First-principles data

When SrNb2O6 (P-31m) is calculated with HSE06 hybrid DFT, the theoretical minimum direct band gap is 5.30 eV. Measurements on SrNb2O6 (P21/c) find a band gap of 4.18 eV (powder, UV-vis diffuse reflectance absorption edge).
We ran HSE06 hybrid DFT on BiAsO4 (I4_1/a) and found that its theoretical minimum direct band gap is 4.59 eV, its D_calc is 7.63 g/cm^3 and its decomposition energy ΔE_d (compound minus competing phases) is 17 meV/atom. In the lab, it shows a density of 7.64 g/cm³ (tetrarooseveltite, scheelite type, from X-ray cell).
When Cu2As3P (Pc) is calculated with HSE06 hybrid DFT, the theoretical minimum direct band gap is 1.30 eV.
We ran HSE06 hybrid DFT on Na2BiSbS4 (P2/m) and found that its theoretical minimum direct band gap is 1.92 eV.
When Cs2LaIO6 (Fm-3m) is calculated with HSE06 hybrid DFT, the theoretical minimum direct band gap is 4.14 eV, the D_calc is 6.35 g/cm^3 and the decomposition energy ΔE_d (compound minus competing phases) is 45 meV/atom.
We ran r2SCAN meta-GGA on LiAlO2 (P63mc) and found that its theoretical minimum direct band gap is 7.47 eV.
We ran HSE06 hybrid DFT on Rb2SnBr4 (Cmce) and found that its theoretical minimum direct band gap is 1.73 eV.
When Mg2PCl (R-3m) is calculated with r2SCAN meta-GGA, the theoretical minimum direct band gap is 1.73 eV.
When Al2CF2 (I-4m2) is calculated with HSE06 hybrid DFT, the theoretical minimum direct band gap is 3.40 eV.
We ran HSE06 hybrid DFT on MoOCl4 (P-1) and found that its theoretical minimum direct band gap is 2.39 eV.
When WTeBr4 (I4) is calculated with HSE06 hybrid DFT, the theoretical minimum direct band gap is 1.82 eV.
When LaTiO3F (Pnma) is calculated with HSE06 hybrid DFT, the theoretical minimum direct band gap is 5.46 eV.
When BeCrO4 (I-4) is calculated with r2SCAN meta-GGA, the theoretical minimum direct band gap is 2.87 eV.
When KNa3H4 (Pm-3m) is calculated with HSE06+D3, the theoretical minimum direct band gap is 4.60 eV, the D_calc is 1.54 g/cm^3 and the decomposition energy ΔE_d (compound minus competing phases) is 60 meV/atom.
We ran HSE06 hybrid DFT on TlAl3(BO3)4 (R32) and found that its theoretical minimum direct band gap is 3.40 eV.
When CsClF4 (C2/m) is calculated with HSE06 hybrid DFT, the theoretical minimum direct band gap is 5.98 eV, the D_calc is 3.28 g/cm^3 and the decomposition energy ΔE_d (compound minus competing phases) is 18 meV/atom.
We ran HSE06 hybrid DFT on Rb2Cu2TiS4 (P4_2/mcm) and found that its theoretical minimum direct band gap is 3.00 eV.
When Pb2YSbO6 (R3) is calculated with HSE06 hybrid DFT, the theoretical minimum direct band gap is 4.11 eV.
We ran HSE06 hybrid DFT on CuC4N3 (P21) and found that its theoretical minimum direct band gap is 3.56 eV.
We ran HSE06 hybrid DFT on AgAsOF4 (I-4) and found that its theoretical minimum direct band gap is 3.84 eV.
When ScTeI (Pmmn) is calculated with r2SCAN+D4, the theoretical minimum direct band gap is 1.01 eV.
When Cs2Pt (P-3m1) is calculated with HSE06+D3, the theoretical minimum direct band gap is 2.23 eV, the D_calc is 6.33 g/cm^3 and the decomposition energy ΔE_d (compound minus competing phases) is 148 meV/atom.
We ran HSE06 hybrid DFT on GeIBr (Pnma) and found that its theoretical minimum direct band gap is 2.84 eV.
We ran r2SCAN+rVV10 on TlI3 (C2/m) and found that its theoretical minimum direct band gap is 1.13 eV.